First-principles data

C15 MgZn2
functional: optB88-vdW
mean atomic volume: 16.5 Å³ per atom
experimental value: MgZn2 (P63/mmc): volume = 16.23 Å³/atom (diffraction)

FeGe5O14Sr3 (C2)
functional: PBE+U
lattice parameter a: 14.44 angstrom
lattice constant b: 8.363 angstrom
unit cell dimension c: 5.285 angstrom
cell angle beta (conventional cell): 90.50 °

Al2Ni7Si2 (P-6m2)
functional: GGA-PBEsol
mean atomic volume: 11.5 Å³ per atom

LaSb2FeO6 (R3), at 5 GPa
functional: GGA-PBEsol
mean atomic volume: 13.3 Å³ per atom

S2SeSn2Te (P3m1)
functional: PBE+D3(BJ)
density of states within about 0.2 eV of the Fermi energy: 0.237 states/eV per atom

FeMnNi6 (P4/mmm), ε_biax = +2% in the (001) plane
functional: GGA-PBE
calculated band gap: 0.00 eV

ScAlO3 perovskite (Pnma), +3% uniaxial strain along [001]
functional: GGA-PBEsol
largest Al–ligand distance in the first coordination shell: 1.917 angstrom
mean strain normal to the load axis: -0.752 %

GeLaPt2Si (Pmm2), ε_biax = +3% in the (100) plane
functional: GGA-PBEsol
largest Si–ligand distance in the first coordination shell: 2.550 angstrom
strain perpendicular to the (100) plane: -2.862 %

SSe8TeZn10 (Cm)
functional: PBE+D3(BJ)
remark: doubtful: it includes the strain energy of another functional's geometry
E_form: -0.64 eV/atom

Ag4HfNbSc2 (Pmm2)
functional: DFT-LDA
mean atomic volume: 17.6 Å³ per atom

GeO8Si2Sn (Pmmm), applied [100]–[001] shear of +2.25%
functional: r²SCAN
calculated band gap: 2.49 eV

FeH6Pb2 (Fm-3m)
functional: GGA-PBE
E_form: 0.19 eV/atom

Co2Mn3NiSi6 (Cmmm)
functional: r²SCAN
calculated band gap: 0.00 eV

AgBiInNi3 (P-6m2)
functional: GGA-PBE
mean atomic volume: 16.5 Å³ per atom

Al2C2Nb3Zr (P3m1), at 1.5 gigapascals
functional: SCAN
density of states within about 0.2 eV of the Fermi energy: 0.367 states/eV per atom

bismuth arsenate (Cmmm)
functional: SevenNet-l3i5 (machine-learned potential)
B0: 150 GPa

WC (P63mc)
functional: PET-MAD-S 1.6 (machine-learned potential)
B0: 261 GPa
experimental value: WC (WC type, P-6m2): bulk modulus = 384 GPa

layered LiO2Ti
functional: LAK
calculated band gap: 0.00 eV

vanadyl arsenate (Pmn21), ε_biax = -2.25% in the (001) plane
functional: PET-OMat-S+D3(BJ) (machine-learned potential)
mean atomic volume: 12.9 Å³ per atom
experimental value: unstrained VAsO5 (P21/c): volume = 11.92 Å³/atom (298 K, diffraction)

Cu3Au-type Ir3Ta
functional: GGA-PBEsol
crystallographic density Dx: 21.45 g/cm^3
average distance from each atom to its closest neighbor: 2.747 angstrom
lattice parameter a: 3.885 angstrom
mean bond length between the Ta site and its 12 nearest neighbours: 2.747 angstrom
experimental value: density = 20.6 g/cm³ (approximate), a = 3.889 Å (diffraction)

Cd2SSe2Zn (Cm), ε_biax = +1% in the (100) plane
functional: r²SCAN
mean atomic volume: 25.8 Å³ per atom

YAlO3 (Imma), -2.25% uniaxial strain along [100]
functional: GGA-PBEsol
remark: doubtful
harmonic average of the effective mass of holes over crystal directions: 0.942 m0

nickel subsulfide (R32), ε_biax = +3.6% in the (11-20) plane
functional: GGA-PBE
calculated band gap: 0.00 eV
experimental value: unstrained Ni3S2 (R32): band gap = 0 eV (a metal, no gap)

Al2As4InN8Y (Cm)
functional: PET-MAD-S 1.6 (machine-learned potential)
mean atomic volume: 13.6 Å³ per atom